Compound & Space group & Case & Method & Remark & Result & experimental value \\
\hline
trigonal In$_4$N$_3$Sb & P3m1 & - & PBE & - & electronic DOS in a window of about ±0.2 eV centered on the Fermi energy 0.205 states/eV per atom & - \\
hexagonal ZrRuSi & P$\bar{6}$2m & - & WC & - & electronic DOS in a window of about ±0.2 eV centered on the Fermi energy 0.441 states/eV per atom & - \\
hexagonal Pd$_6$Si$_2$Ge & P$\bar{6}$ & - & PBEsol & - & electronic DOS in a window of about ±0.2 eV centered on the Fermi energy 0.210 states/eV per atom & - \\
trigonal Si$_3$Ge$_2$Sn & P3m1 & - & WC & - & electronic DOS in a window of about ±0.2 eV centered on the Fermi energy 0.076 states/eV per atom & - \\
rhombohedral Al$_3$Pt$_2$ & R$\bar{3}$m & - & PBEsol & - & electronic DOS in a window of about ±0.2 eV centered on the Fermi energy 0.460 states/eV per atom & - \\
hexagonal Rh$_3$Al & P$\bar{6}$m2 & - & PBEsol & - & electronic DOS in a window of about ±0.2 eV centered on the Fermi energy 1.205 states/eV per atom; mean Fermi velocity ⟨v$_F$⟩ 2.977 10⁵ m/s; free-carrier plasma energy averaged over all directions 5.284 eV; bare in-plane plasma frequency ω$_p$,ab 5.855 eV; intraband plasma energy for polarisation parallel to the c axis 3.898 eV; ρ × λ (directional average) 7.424 10⁻¹⁶ Ω m² & - \\
Ni2AgCu3 & Pm & +1.2% biaxial strain in the (001) plane & LDA & - & electronic DOS in a window of about ±0.2 eV centered on the Fermi energy 0.604 states/eV per atom; E(ε) − E(0) 3.293 meV per atom; average of the two in-plane principal stresses (tension taken as positive) 3.920 GPa & - \\
trigonal CrFeAs$_2$ & P$\bar{3}$m1 & - & LDA & doubtful: the run may have ended in a false, metastable or unconverged electronic or spin state & electronic DOS in a window of about ±0.2 eV centered on the Fermi energy 1.597 states/eV per atom; mean Fermi velocity ⟨v$_F$⟩ 1.751 10⁵ m/s; maximum local spin moment 0.000 Bohr magnetons & - \\
trigonal Re$_2$Cr & P$\bar{3}$m1 & - & LDA & - & electronic DOS in a window of about ±0.2 eV centered on the Fermi energy 1.058 states/eV per atom & - \\
trigonal Sn$_3$Ge$_2$C & P3m1 & under biaxial strain of -2.4% in the (0001) plane & optB88-vdW & - & electronic DOS in a window of about ±0.2 eV centered on the Fermi energy 0.298 states/eV per atom; E(ε) − E(0) 10.88 meV per atom; average of the two in-plane principal stresses (tension taken as positive) -3.147 GPa & - \\
tetragonal Hf$_2$Ge & I4/mcm & - & RPBE & - & electronic DOS in a window of about ±0.2 eV centered on the Fermi energy 0.383 states/eV per atom & - \\
CoAuTl3 & P3m1 & - & PBEsol & - & electronic DOS in a window of about ±0.2 eV centered on the Fermi energy 0.408 states/eV per atom & - \\
TiNiGe2Si2 & F222 & - & PBE & - & electronic DOS in a window of about ±0.2 eV centered on the Fermi energy 0.610 states/eV per atom & - \\
orthorhombic HfZrN & Cmmm & using the HfTiN cell parameters & PBE & - & electronic DOS in a window of about ±0.2 eV centered on the Fermi energy 0.470 states/eV per atom & - \\
Ta2Nb3P5 & C2/m & on the lattice of Ta2Nb3As5 & r²SCAN & - & electronic DOS in a window of about ±0.2 eV centered on the Fermi energy 0.753 states/eV per atom & - \\
tetragonal Cu$_2$MnSnSe$_4$ & I$\bar{4}$2m & using the Cu$_2$MnSnS$_4$ cell parameters & PBEsol & - & electronic DOS in a window of about ±0.2 eV centered on the Fermi energy 0.205 states/eV per atom; spin polarisation in the vicinity of the Fermi level 11.04 %; maximum local spin moment 4.372 Bohr magnetons & - \\
beta-Sn & I4$_1$/amd & at a pressure of 2 GPa & PBEsol+D3(BJ) & - & electronic DOS in a window of about ±0.2 eV centered on the Fermi energy 0.448 states/eV per atom; mean Fermi velocity ⟨v$_F$⟩ 13.24 10⁵ m/s & - \\
PbHg2SSe2 & P-3m1 & - & PBE & - & electronic DOS in a window of about ±0.2 eV centered on the Fermi energy 0.169 states/eV per atom & - \\
rhombohedral TaNbMoP$_3$ & R3 & - & PBE & - & electronic DOS in a window of about ±0.2 eV centered on the Fermi energy 0.419 states/eV per atom; free-carrier plasma energy averaged over all directions 3.745 eV; bare in-plane plasma frequency ω$_p$,ab 3.502 eV; intraband plasma energy for polarisation parallel to the c axis 4.187 eV; ρ × λ (directional average) 15.63 10⁻¹⁶ Ω m²; ab-plane ρ × λ 16.84 10⁻¹⁶ Ω m² & - \\
double perovskite Ba2FeMoO6 & Fm-3m & +1.5% uniaxial strain along [111], other dimensions held & LDA+U & - & electronic DOS in a window of about ±0.2 eV centered on the Fermi energy 0.179 states/eV per atom; spin polarisation in the vicinity of the Fermi level -98.68 %; maximum local spin moment 3.961 Bohr magnetons & Ba2FeMoO6 (Fm-3m): ordered moment 4.1 μB (for Fe, give or take 0.1, at 10 K, by neutron diffraction, on a powder) \\
monoclinic NiAsSe$_3$ & C2/m & [100], [010] shear strain component = +3% & rev-vdW-DF2 & - & electronic DOS in a window of about ±0.2 eV centered on the Fermi energy 0.595 states/eV per atom; E(ε) − E(0) 0.478 meV per atom; shear stress 0.232 GPa & - \\
hexagonal RuAl & P$\bar{6}$m2 & - & PBE & - & electronic DOS in a window of about ±0.2 eV centered on the Fermi energy 0.524 states/eV per atom; mean Fermi velocity ⟨v$_F$⟩ 6.195 10⁵ m/s & - \\
monoclinic ordered In$_{0.5}$Ga$_{1.5}$NAs & Pm & - & MS2 & - & electronic DOS in a window of about ±0.2 eV centered on the Fermi energy 0.111 states/eV per atom & - \\
orthorhombic ordered PtGe$_{0.5}$Si$_{0.5}$ & Pmn2$_1$ & - & PBEsol & - & electronic DOS in a window of about ±0.2 eV centered on the Fermi energy 0.251 states/eV per atom & - \\